First-principles data

Compound & Symmetry & Case & experimental value & Method & Remark & Result \\
\hline
Ni4PdSc5(110) & No. 123 & 6.7 Å thick & - & HSE06 & doubtful: it includes the strain energy of another functional's geometry & surface energy 1.33 J/m² \\
TaCoTe2 & P21/c & - & - & r2SCAN+D3(BJ) & - & density of states within about 0.4 eV of the Fermi level 0.644 states/eV per atom \\
Fe2ZrBa3O9 & No. 164 & - & - & PBEsol+DMFT & - & largest lasting moment of a d shell in the paramagnet 3.868 μB; largest instantaneous moment of a d shell 4.017 μB \\
MgBaF4 & No. 63 & copper on the magnesium site (Cu_Mg), 1-in-4 replacement & undoped MgBaF4 (Cmc21): optical gap = 9.5 eV (absorption onset from transmission and excitation spectra) & MS-B86bl & doubtful & calculated widest gap near the Fermi level 3.780 eV \\
AgBC4N4 & P-43m & Lu substituting for Ag, 1 in 4 & - & PBEsol & doubtful: differences from other cells or methods may come from unequal k-meshes, smearings or other settings & largest spin moment on one atom 0.158 μB \\
CsKPdH2 & I4mm & (110) surface, 12.0 Å film & - & TPSS & - & calculated band gap 1.41 eV \\
GaIn4NAs4(100) & No. 82 & 9.1 Å thick & - & LDA & - & electron affinity 4.18 eV \\
Ni2SiO4 & Fd-3m & - & Ni2SiO4 (Pnma): ordered moment = 2.08 μB (for Ni, the larger of two sites' moments, at 2 K, by neutron diffraction, on a powder) & B3PW91 & - & calculated widest gap near the Fermi level 4.458 eV; calculated gap between filled and empty levels 4.458 eV; largest spin moment on one atom 1.688 μB \\
MoTi2C2Si & No. 186 & neutral silicon on the carbon site (Si_C) (next to 3 Mo and 3 Ti), 48-atom host supercell & - & PBEsol & - & density of states within about 0.4 eV of the Fermi level 0.334 states/eV per atom \\
MoPt3Pd3 & - & (0001) film, about 9 Å thick (on the ordered crystal's own axes), with Ni for the outermost Pd & - & r2SCAN & - & density of states within about 0.2 eV of the Fermi level 1.054 states/eV per atom \\
Mo2W2Ta3(010) & No. 2 & 11.9 Å thick & - & MACE-MPA-0 (machine-learned potential) & - & surface energy 3.22 J/m² \\
Zn5Au2Ir & No. 12 & neutral iridium on the zinc site (Ir_Zn) (next to 4 Ir and 8 Zn), 32-atom host supercell & - & HSE06 & - & density of states within about 0.4 eV of the Fermi level 0.207 states/eV per atom \\
ZnN6 & No. 5 & germanium on the nitrogen site (Ge_N) (site 6 of 8), 1-in-48 replacement & - & r2SCAN & - & net spin moment of the cell 1 μB; largest spin moment on one atom 0.221 μB \\
MgHgZn4Te6 & P3m1 & Au substituting for Mg, 1 in 4 & - & HSE06 & doubtful: the run may have ended in a false, metastable or unconverged electronic or spin state & calculated widest gap near the Fermi level 1.291 eV; net spin moment of the cell 0.000 μB; largest spin moment on one atom 0.044 μB \\
Ti2PdCu2Zn2 & R-3m & - & - & HISS & - & density of states within about 0.4 eV of the Fermi level 0.338 states/eV per atom; spin polarisation near the Fermi level -5.45 %; largest spin moment on one atom 0.571 μB \\
MgRh2Zn2 & - & (100) film, about 14 Å thick (on the ordered crystal's own axes) & - & PBEsol & - & density of states within about 0.2 eV of the Fermi level 0.461 states/eV per atom \\
Ni4IrLa2Sb3 & No. 115 & neutral nickel on the antimony site (Ni_Sb) (4-fold site), pure-element reservoirs, 30-atom supercell & - & PBEsol & - & formation energy 1.37 eV \\
SrSnS2F & P4/nmm & - & - & r2SCAN & - & density of states within about 0.4 eV of the Fermi level 0.167 states/eV per atom \\
Al2GaLa5 & No. 140 & neutral missing gallium atom (v_Ga), pure-element reservoirs, 32-atom supercell & - & r2SCAN & - & formation energy 1.95 eV \\
Zn8Pt2Mn(010) & No. 71 & 7.0 Å thick & - & HSE06 & not the ground state & calculated band gap 0.00 eV \\
MgCaGe & No. 157 & neutral missing germanium atom (v_Ge) (next to 3 Ca and 6 Mg), 27-atom host supercell & - & HSE06 & doubtful & net spin moment of the cell 0.500 μB; largest spin moment on one atom 0.012 μB \\
Sn3ScMg2 & No. 65 & - & - & PET-OMat-S (machine-learned potential) & - & volume 23.3 Å³ per atom \\
AlCoLa & No. 57 & - & - & vdW-DF3-opt1 & - & calculated band gap 0.00 eV \\
HMnOCl & Cmc21 & - & - & r2SCAN+rVV10 & - & calculated widest gap near the Fermi level 3.085 eV; calculated gap between filled and empty levels 3.085 eV \\